Computed values

DFT-LDA gives GaCoMnNb (F-43m) a calculated band gap of 0.00 eV.
DFT (PBEsol) gives FeLuLa2O6 (P4/mmm) (under 5 GPa pressure) a DOS at the Fermi level of 0.538 states/eV per atom, a spin polarization ratio near the Fermi energy of -83.12 % and a largest single-site spin moment (m_max) of 2.156 Bohr magnetons.
PBE+D3(BJ) gives 2H beta-gallium selenide (under biaxial strain of -2.25% in the (0001) plane) a mean atomic volume of 23.8 A^3/atom. When unstrained GaSe (P63/mmc) is measured, the volume is 24.24 Å³/atom (diffraction).
TPSS predicts that Zr4SSe7 (C2) (remark: doubtful) has a direction-averaged hole mass mh (harmonic mean) of 2.732 m_e.
DFT-LDA predicts that MoVS5 (I4mm) has an average DOS within approximately ±0.2 eV of the Fermi level of 0.669 states/eV per atom.
PET-OMAD-S (machine-learned potential) gives Al2Cu5Rh (R-3m) an incompressibility of 156 GPa.
optB88-vdW predicts that TiHfS4 (P-3m1) (+2% biaxial strain in (0001), no Poisson relaxation) has a strain energy of 8.039 meV atom⁻¹ and an average in-plane stress (tensile positive) of 3.150 GPa.
DFT (PBEsol) predicts that MoWO6 (Pmm2) (-4.5% biaxial strain in (001), no Poisson relaxation) has a calculated band gap of 0.20 eV.
DFT (PBE) predicts that HfSc6MgO12 (C2) (under biaxial strain of -0.5% in the (001) plane) has a strain energy of 0.444 meV atom⁻¹ and an average in-plane stress (tensile positive) of -0.889 GPa.
DFT (PBE) predicts that AlScAg2O4 (P-3m1) (remark: doubtful) has a direction-averaged hole mass mh (harmonic mean) of 0.808 m_e.
DFT (PBEsol) gives SnSi3O8 (P2/m) a calculated band gap of 2.98 eV.
r2SCAN meta-GGA gives Sn2SiGeO8 (Cmmm) (under 2 GPa pressure) a direction-averaged hole mass mh (harmonic mean) of 1.388 m_e.
MACE-MPA-0 (machine-learned potential) predicts that In2Ba3O3S3 (Imm2) has a lowest ω_opt(Γ) (< 0 if imaginary) of -113.8 cm^-1.
DFT (PBEsol) gives ZrHfC2 (R-3m) (under biaxial strain of +1% in the (0001) plane) a perpendicular strain ε⊥ along the (0001) normal of -0.578 %.
PET-MAD-S 1.6 (machine-learned potential) predicts that Al2In5N7 (R-3m) (remark: without LO-TO splitting) has a maximum zone-center phonon frequency (no LO-TO splitting) of 642 cm^-1.
optB88-vdW gives SbBP2 (P-3m1) (remark: doubtful: it includes the strain energy of another functional's geometry) a formation energy of 0.06 eV atom⁻¹.